DFT results

| Crystal | Space group | Case | Method | Remark | Result | observed |
|---|---|---|---|---|---|---|
| CuNiCo | #8 | - | r2SCAN | - | DOS within ~0.2 eV of E$_{F}$ 0.909 states/eV per atom; spin polarization near the Fermi level -67.82 %; largest single-site spin moment (m$_{max}$) 2.028 Bohr magnetons | - |
| Sn2SSe2Te | P3m1 | - | LDA | - | DOS within ~0.2 eV of E$_{F}$ 0.238 states/eV per atom | - |
| FeNi | #166 | ε = +2% along [11-20], all other strain components zero | PBE | - | DOS within ~0.2 eV of E$_{F}$ 0.892 states/eV per atom; mean Fermi speed 3.448 10⁵ m/s; spin polarization near the Fermi level -54.63 %; largest single-site spin moment (m$_{max}$) 2.483 Bohr magnetons | unstrained FeNi (alloy, Fm-3m): ordered moment 2.6 μB (for Fe, neutron diffuse scattering) |
| Hg$_{2}$PI | #156 | lattice fixed to that of Cd$_{2}$PI | LDA | - | DOS within ~0.2 eV of E$_{F}$ 0.077 states/eV per atom | - |
| NaCl-type yttrium arsenide | - | - | PBE | - | DOS within ~0.2 eV of E$_{F}$ 0.111 states/eV per atom; Voigt–Reuss–Hill shear modulus 51.53 GPa; VRH-averaged elastic modulus E 126.3 GPa; second-order elastic constant C$_{11}$ 180.5 GPa; second-order elastic constant C$_{12}$ 24.84 GPa; second-order elastic constant C$_{44}$ 38.87 GPa | - |
| LaNdSe$_{6}$ | - | isolated sheet, lattice fixed to that of NdLaTe$_{6}$ | PBEsol | - | DOS within ~0.2 eV of E$_{F}$ 0.858 states/eV per atom; spin polarization near the Fermi level 54.65 %; largest single-site spin moment (m$_{max}$) 3.050 Bohr magnetons | - |
| nickel(II) sulfide | #194 | lattice fixed to that of NiSe | WC | - | DOS within ~0.2 eV of E$_{F}$ 0.838 states/eV per atom; mean Fermi speed 3.048 10⁵ m/s; largest single-site spin moment (m$_{max}$) 0.000 Bohr magnetons | unstrained NiS (hexagonal, P63/mmc): ordered moment 1.7 μB (for Ni, neutron diffraction) |
| GeGa$_{2}$Te$_{4}$ | - | isolated sheet | PW91 | - | DOS within ~0.2 eV of E$_{F}$ 0.250 states/eV per atom | - |
| Hf2TiMoSi4 | Pm | -1% biaxial strain in the (001) plane | WC | - | DOS within ~0.2 eV of E$_{F}$ 0.508 states/eV per atom | - |
| RuNiGe2 | Pmc21 | +2.4% biaxial strain in the (001) plane, other dimensions held | PBEsol | - | DOS within ~0.2 eV of E$_{F}$ 0.291 states/eV per atom; elastic strain energy 17.14 meV per atom; mean biaxial stress (tension positive) 8.010 GPa | - |
| hafnium ditelluride | #164 | [1-100] axis strained uniaxially by -3% | optB88-vdW | - | DOS within ~0.2 eV of E$_{F}$ 0.190 states/eV per atom; mean Fermi speed 4.210 10⁵ m/s; elastic strain energy 7.200 meV per atom; σ$_{uniaxial}$ (tensile > 0) -2.393 GPa | - |
| ScNbSe6 | - | sheet, on the lattice of LuNbSe6 | r2SCAN | - | DOS within ~0.2 eV of E$_{F}$ 0.239 states/eV per atom | - |
| PtCo2Si6 | Immm | - | PBEsol | - | DOS within ~0.2 eV of E$_{F}$ 0.276 states/eV per atom | - |
| TiBi$_{2}$ScO$_{6}$ | #146 | (0001)-plane biaxial strain: -3% | PBE | - | DOS within ~0.2 eV of E$_{F}$ 0.599 states/eV per atom; mean biaxial stress (tension positive) -4.364 GPa | - |
| Mg$_{2}$SbS$_{2}$ | #194 | - | PBE+D3(BJ) | doubtful | DOS within ~0.2 eV of E$_{F}$ 0.777 states/eV per atom | - |
| L11 NiCu | R-3m | - | revPBE | doubtful | DOS within ~0.2 eV of E$_{F}$ 0.909 states/eV per atom; spin polarization near the Fermi level -19.07 % | - |